DFT results

L10 NiFe, under biaxial strain of -2.4% in the (001) plane / DFT (PBEsol) / net magnetic moment μ 1.52 μ_B/atom [experiment: unstrained Fe0.5Ni0.5 (alloy, Fm-3m): saturation moment per atom = 1.65 μB (magnetisation)]
Hf<sub>3</sub>SiO<sub>8</sub> [P2/m] / SevenNet-l3i5 (machine-learned potential) / cell volume per atom 11.5 Å^3/atom
hexagonal La<sub>2</sub>O<sub>3</sub> / r2SCAN meta-GGA / electron effective mass 1.31 m_0
V<sub>4</sub>Co<sub>4</sub>SnSi<sub>3</sub> [P-43m] / PET-OMat-S (machine-learned potential) / enthalpy of formation -0.40 eV/atom
InGaS<sub>2</sub>, 2D form / DFT-LDA / electron effective mass 0.21 m_0
SnGeSi<sub>4</sub> [P-1], ε_[010] = -1.5%, uniaxial / MACE-MPA-0 (machine-learned potential) / cell volume per atom 22.9 Å^3/atom
Pt<sub>4</sub>Co<sub>2</sub>Ge<sub>3</sub> [Amm2], under biaxial strain of +1% in the (001) plane / DFT (PBE) / cell volume per atom 14.7 Å^3/atom
Pt<sub>2</sub>Ge [P6<sub>3</sub>/mmc] / revPBE (remark: doubtful: it includes the strain energy of another functional's geometry) / enthalpy of formation -0.22 eV/atom